| formula | space group | system | method | remark | V/N [A^3/atom] | experimental value |
|---|---|---|---|---|---|---|
| AlGaPbBr6 | R3 | -0.5% uniaxial strain along [11-20] | rev-vdW-DF2 | - | 33.3 | - |
| Hf3TaS2Te5Se | Pm | +1.5% isotropic strain within the (010) plane | HSE06+D3(BJ) | - | 25.6 | - |
| Ge4Sb2Se7 | R-3m | - | r²SCAN+rVV10 | - | 24.0 | - |
| SbNiF6 | R-3 | at 3 GPa | r2SCAN | - | 12.4 | - |
| KGaGeO4 | I-4 | - | r2SCAN | - | 16.1 | - |
| ordered Sn0.4Ge0.6Se | Immm | -3% isotropic strain within the (001) plane | PET-MAD-S 1.6 (machine-learned potential) | - | 23.5 | - |
| C10H6O6 | C2/c | at 3 GPa | rVV10 | - | 8.7 | C10H6O6 (C2/c) at ambient pressure: volume = 10.47 Å³/atom (296 K, diffraction) |
| Pd6SbTe2 | I4mm | +1% isotropic strain within the (001) plane | r²SCAN+rVV10 | - | 19.0 | - |
| Mg4CuGa | I422 | - | PET-MAD-S 1.6 (machine-learned potential) | - | 18.9 | - |
| Ag2InGaO4 | P312 | - | PBEsol | - | 13.2 | - |
| La2Ir3CuGa4 | P-4m2 | -2% biaxial strain in the (110) plane | PBEsol | - | 18.4 | - |
| Ag10Au2In3Bi | Pmmm | - | MACE-MPA-0 (machine-learned potential) | - | 19.6 | - |
| HgPbSe2 | P-4m2 | - | PBEsol | - | 33.7 | - |
| RhIn2 | Pnma | - | PBEsol | doubtful: it relaxed to a cell whose proportions differ from the given one's by over 8% | 19.1 | - |
| stibivanite (Sb2VO5) | C2/c | spins alternating (001) planes | vdW-DF | - | 16.6 | Sb2VO5 (C2/c): volume = 14.76 Å³/atom (diffraction) |
| LaNi4Ga2Al | R-3m | - | HISS | - | 14.9 | - |
| HfZr2Pt4Ge2Si2 | Immm | - | HSE06 | - | 16.5 | - |
| Sc3AsSeS | Imm2 | -1.5% biaxial strain in the (001) plane | r2SCAN | - | 19.2 | - |
| Ca2AlBiO6 | Fm-3m | - | SOGGA | - | 12.0 | - |
| Mo4SnSTe9 | Cm | - | rVV10 | - | 27.6 | - |
| Li5SbO4 | C2/m | - | MACE-MPA-0 (machine-learned potential) | - | 11.4 | - |
| KCdCO3F | P-6m2 | at 6 GPa | PET-MAD-S 1.6 (machine-learned potential) | - | 13.0 | KCdCO3F (P-6m2) at ambient pressure: volume = 14.44 Å³/atom (293 K, diffraction) |
| SrTa2V2O11 | Cm | - | HSE06 | - | 14.9 | - |
| RuGa2Al6 | P-62m | - | PBEsol | - | 15.8 | - |